DFT results

Compound & Space group & Case & experimental value & Functional & Remark & Average volume per atom [Å^3/atom] \\
\hline
RbCs$_{3}$Te$_{2}$ & P$\bar{4}$m2, tetragonal & at 0.5 GPa & - & MACE-MPA-0 (machine-learned potential) & - & 55 \\
AlGaSb$_{2}$ & P$\bar{4}$m2, tetragonal & - & - & DFT (LDA) & - & 28 \\
La2O3 & R-3 & - & La2O3 (Ia-3): volume 18.62 Å³/atom (diffraction) & DFT-r2SCAN & - & 19 \\
LuY$_{3}$B$_{4}$ & Cm, monoclinic & +0.8% biaxial strain in the (001) plane & - & DFT-r2SCAN & - & 18 \\
Bi$_{7}$Sb & R3m, rhombohedral & - & - & DFT-HSE06 & - & 36 \\
AlCoRuMn & F$\bar{4}$3m, cubic & - & - & PET-OMat-S (machine-learned potential) & - & 12 \\
BiNaKRb & F$\bar{4}$3m, cubic & - & - & PBE0 & - & 36 \\
MgHfN2 & R-3m & - & - & PET-OMAD-S+D3(BJ) (machine-learned potential) & - & 11 \\
Ga$_{3}$CuP$_{2}$S$_{2}$ & P$\bar{4}$m2, tetragonal & - & - & r²SCAN+D3(BJ) & - & 19 \\
CdHe$_{2}$HfF$_{6}$ & Fm$\bar{3}$m, cubic & - & - & DFT-r2SCAN & - & 15 \\
Cs$_{3}$SO$_{4}$F & P$\bar{4}$3m, cubic & - & - & DFT-HSE06 & - & 24 \\
BeZnO2 & I-42d & +0.5% biaxial strain in the (100) plane & - & PET-OMAD-S+D3(BJ) (machine-learned potential) & - & 9 \\
HgCd$_{3}$Se$_{4}$ & P3m1, trigonal & - & - & DFT-r2SCAN & - & 29 \\
InScYN$_{3}$ & I4mm, tetragonal & -0.8% biaxial strain in the (001) plane & - & PET-OMat-S (machine-learned potential) & - & 13 \\
AgAu3Al & Cm & - & - & EAM (force field) & doubtful: it relaxed to a cell whose proportions differ from the given one's by over 8% & 17 \\
Ga$_{2}$ScMg & P4/mmm, tetragonal & - & - & DFT (LDA) & - & 17 \\
PtBaGe$_{3}$ & I4mm, tetragonal & - & volume 21.31 Å³/atom (293 K, diffraction) & DFT-PBEsol & - & 21 \\
Ni$_{2}$AlMo$_{3}$ & P3m1, trigonal & - & - & r²SCAN+rVV10 & - & 14 \\
Au$_{2}$RbPTe$_{4}$ & I222, orthorhombic & - & - & MACE-MPA-0 (machine-learned potential) & - & 36 \\
CuPt-ordered In$_{2}$SbAs & - & - & - & PET-OMat-S (machine-learned potential) & - & 33 \\
HgMgSe$_{2}$ & Pmn2$_{1}$, orthorhombic & - & - & DFT-PBEsol & - & 25 \\
Ga$_{5}$Sb$_{3}$Se$_{3}$ & Pmm2, orthorhombic & - & - & PET-OMAD-S (machine-learned potential) & - & 28 \\
AlTi$_{2}$HfB & P4/mmm, tetragonal & - & - & DFT-r2SCAN & - & 17 \\
FrK3Cl4 & Cmmm & - & - & DFT-HSE06 & - & 36 \\
PtBaSO$_{6}$ & P312, trigonal & - & - & DFT-r2SCAN & - & 14 \\
strontium metaniobate (SrNb$_{2}$O$_{6}$) & P$\bar{3}$1m, trigonal & - & SrNb2O6 (P21/c): volume 13.18 Å³/atom (diffraction) & PET-OMat-S+D3(BJ) (machine-learned potential) & - & 15 \\
Sr3Ca3GeO8 & C2/m & - & - & r²SCAN+D3(BJ) & - & 15 \\
YMg$_{2}$N & R$\bar{3}$m, rhombohedral & - & - & DFT-r2SCAN & - & 19 \\
Ga$_{3}$Ca$_{4}$LiN$_{6}$ & Im$\bar{3}$m, cubic & - & - & SCAN & - & 16 \\
germanium(IV) fluoride (GeF$_{4}$) & I$\bar{4}$3m, cubic & - & volume 16.50 Å³/atom (diffraction) & r²SCAN+D3(BJ) & - & 15 \\
MgCaO2 & Pmmn & - & - & DFT-r2SCAN & - & 12 \\
Ag$_{5}$Pt & Cmmm, orthorhombic & - & - & EAM (force field) & - & 16 \\